DFT results

Calculations on MoMgN<sub>2</sub> (P6<sub>3</sub>mc) with r2SCAN meta-GGA yield a formation energy of -0.72 eV per atom.

Measurements on SnZnAgCuS4 (I-4) find a band gap of 1.57 eV (film, reflectance). Calculations on SnZnAgCuS<sub>4</sub> (I-4) with mBJ yield a calculated smallest direct gap of 0.659 eV.

Calculations on Sc<sub>6</sub>Y<sub>2</sub>C (Fm-3m) with SevenNet-0 (machine-learned potential) yield a bulk modulus of 54 GPa.

With MACE-MPA-0 (machine-learned potential), we obtain for rhombohedral BaTiO3 (R3m) (+0.8% biaxial strain in the (11-20) plane) an energy relative to the unstrained cell of 1.199 meV/atom and a mean in-plane stress, positive in tension of 1.735 GPa.

Calculations on Zr<sub>2</sub>Si (dizirconium silicide) (I4/mcm) (-1.6% isotropic strain within the (001) plane) with r2SCAN meta-GGA yield a lowest optical phonon at the zone centre (negative if imaginary) of 139.8 cm⁻¹.

With GFN1-xTB (tight binding), we obtain for In4P2AsSb (P3m1) (remark: without LO-TO splitting) a highest zone-center phonon of 336 cm⁻¹.

Calculations on double perovskite strontium aluminum niobate (uniaxially strained by +0.8% along [110]) with DFT (PBEsol) yield an energy relative to the unstrained cell of 0.655 meV/atom and a uniaxial stress, positive in tension of 2.233 GPa.

With HSE06 hybrid DFT, we obtain for MgLa2GeO6 (R-3) (+3% uniaxial strain along [11-20]) a calculated band gap of 5.90 eV.

With HSE06+BSE, we obtain for TaAgCl<sub>6</sub> (R-3) a binding energy of the lowest direct exciton of 0.847 eV and an energy of the lowest bright exciton of 2.711 eV.

With DFT-LDA, we obtain for Ga<sub>4</sub>InSb<sub>2</sub>P<sub>3</sub> (Cm) (remark: doubtful: it includes the strain energy of another functional's geometry) a formation energy of -0.21 eV per atom.

Calculations on Ga4PAs2Sb (Amm2) with r2SCAN meta-GGA yield a calculated smallest direct gap of 0.175 eV.

Calculations on CuAg<sub>2</sub>Mg (I4/mmm) with HSE06 hybrid DFT yield an elastic Debye temperature of 251.1 K.

With DFT-LDA, we obtain for LuKO<sub>2</sub> (P6<sub>3</sub>/mmc) a calculated band gap of 3.49 eV.

Calculations on B<sub>4</sub>P<sub>3</sub>N (Imm2) (+2% isotropic strain within the (010) plane) with r²SCAN+rVV10 yield a lattice constant a of 6.212 Å, a lattice constant b of 7.380 Å, a lattice constant c of 5.339 Å, a density of 2.037 g/cm³, a mean distance to the nearest neighbour of 1.667 Å and a shortest distance from B to its first shell of neighbours of 1.491 Å.

Calculations on Al<sub>2</sub>AgRu<sub>3</sub>Ti<sub>2</sub> (I-4m2) with HSE06 hybrid DFT yield a volume of 14.2 Å³ per atom.

Experimentally, unstrained Sc2Si2O7 (C2/m) has a refractive index of 1.785 (at 589 nm, middle principal value). With r2SCAN meta-GGA, we obtain for thortveitite (scandium disilicate) (uniaxial ε_[001] = +1%, ε<sub>⊥</sub> = 0) a lowest optical phonon at the zone centre (negative if imaginary) of 140.6 cm⁻¹, a mean electronic relative permittivity of 3.335 and a long-wavelength refractive index (mean over directions) of 1.826.

Calculations on AlAgP<sub>2</sub>Se<sub>5</sub>S (P1) with RS-DDH yield a calculated smallest direct gap of 2.500 eV.

With HSE06 hybrid DFT, we obtain for MnCuScGe<sub>2</sub> (I-4m2) (in the unit cell of YCuMnGe<sub>2</sub>) a magnetic moment of 0.80 μB per atom.

Calculations on ZrZnGa2 (P4/mmm) (at 1.5 GPa) with r2SCAN meta-GGA yield a lowest optical phonon at the zone centre (negative if imaginary) of 122.4 cm⁻¹.

With DFT-LDA, we obtain for NaPbIrH6 (P3m1) an elastic constant C13 of 13.23 GPa, an elastic constant C33 of 31.05 GPa, an elastic constant C44 of 1.40 GPa and a Poisson's ratio (Hill average) of 0.372.

Calculations on BaLi<sub>2</sub>Na<sub>2</sub>P<sub>2</sub> (R-3m) with DFT (PBEsol) (remark: doubtful) yield a mean electronic relative permittivity of 8.130 and a long-wavelength refractive index (mean over directions) of 2.851.

Calculations on GaInZn<sub>3</sub>Se<sub>6</sub> (R3m) with MACE-MPA-0 (machine-learned potential) yield an elastic constant C11 of 60.11 GPa, an elastic constant C12 of 34.12 GPa, an elastic constant C13 of 1.71 GPa, an elastic constant C33 of 14.95 GPa and an elastic constant C44 of -10.02 GPa.

With DFT (PBEsol), we obtain for SnGeSi<sub>2</sub>O<sub>8</sub> (Cmm2) a long-wavelength refractive index (mean over directions) of 1.998.

With PET-OMat-S (machine-learned potential), we obtain for Cu<sub>5</sub>Y (F-43m) a formation energy of -0.17 eV per atom.